DFT results

The neutral V_O defect in Sn₃NiLi₂O₈ (#166) was studied in DFT-r2SCAN, where its vacancy-induced Δμ_tot equals 0.00 μ_B.
Within DFT-r2SCAN, the (112) surface of BaAuSn3 (I4mm) is found to have a non-dissociative H₂O adsorption energy with the r2SCAN functional of -0.68 eV.
CdMg₂Se₃ (#119) was studied in a hybrid's calculation of manganese's light (HSE06 ΔSCF on r²SCAN+U's structure, scaled to measurement), where its Mn²⁺ photoluminescence (PL) energy equals 2.208 eV.
TaNiAs (Pnma) was studied in RPBE (remark: −1.78 eV on another face), where its E_ads(O) from RPBE equals -1.019 eV.
a (107)-oriented Pd₃Mn₂ surface (#139) was studied in DFT-r2SCAN, where its work function φ equals 4.54 eV.
BeCd₃Se₄ (#121) was studied in DFT-r2SCAN, where its ρ_calc equals 5.42 g/cc, its energy above the lowest-energy combination of other phases equals 24 meV/atom and its E_coh per atom equals 2.92 eV per atom.
Within DFT-r2SCAN, a (001)-oriented Co₄Mn₃Si surface (#139) is found to have a specific surface energy of 2.29 J/m2.
Ra₃Se₂O₉ (#194) was studied in DFT-HSE06, where its theoretical band gap Eg equals 3.90 eV.
Within DFT-r2SCAN, AgLaO₂ (#166) is found to have a magnetization M of 0.00 Bohr magnetons per atom.
a (130)-oriented PtK₂As₂ surface (#63) was studied in DFT-r2SCAN (remark: may be polar), where its specific surface energy equals 0.39 J/m2.
PbZr₃O (#63) was studied in the RPA on formation and cohesion (on r²SCAN's orbitals) (remark: from hcp Zr), where its RPA formation energy equals -1.24 eV per atom.
Within DFT-r2SCAN, PdTc₂Ti₃ (#123) is found to have a volume of 15.1 Å³/atom.
The (102) surface of InAlBi2 (I-42d) was studied in DFT-r2SCAN, where its non-dissociative H₂O adsorption energy with the r2SCAN functional equals -0.91 eV.
NaBiCl₄ (sodium tetrachlorobismuthate) (#13) was studied in DFT-r2SCAN, where its ΔHf equals -1.48 eV per atom.
Within DFT-HSE06, antifluorite magnesium methanide is found to have a ΔHf of 0.23 eV per atom.
a (331)-oriented Pt₆ZrSm surface (#225) was studied in DFT-r2SCAN, where its specific surface energy equals 2.00 J/m2.
Within DFT-r2SCAN, InCdBr₃ (#62) is found to have a volume of 30.9 Å³/atom.
Within DFT-r2SCAN, quadruple perovskite Fe₄Cu₃SrO₁₂ (#204) is found to have a volume of 9.7 Å³/atom.
Within DFT-r2SCAN, a (331)-oriented Al₇Cu surface (#225) is found to have a specific surface energy of 1.05 J/m2.
Within HSE06+D3, GaIn₇Sb₈ (#115) is found to have a theoretical SOC-corrected band gap of 0.36 eV, a ρ_calc of 5.88 g/cc and an energy above the lowest-energy combination of other phases of 6 meV/atom.
Within r²SCAN+rVV10, Ag₄Tl₅Te₄ (#12) is found to have a magnetization M of 0.00 Bohr magnetons per atom.
a (101)-oriented HgAg₂GeTe₄ surface (#82) was studied in RPBE (remark: relaxed again to a volume 8% larger than its try's), where its E_ads(H) from RPBE equals 0.59 eV.
Within HSE06 with spin-orbit coupling where it matters, over all directions, GaAl3N4 (Pm) is found to have an electron effective mass of 0.29 mₑ.
a (0001)-oriented WY₆O₁₂ surface (#148) was studied in r²SCAN+rVV10, where its specific surface energy equals 1.06 J/m2.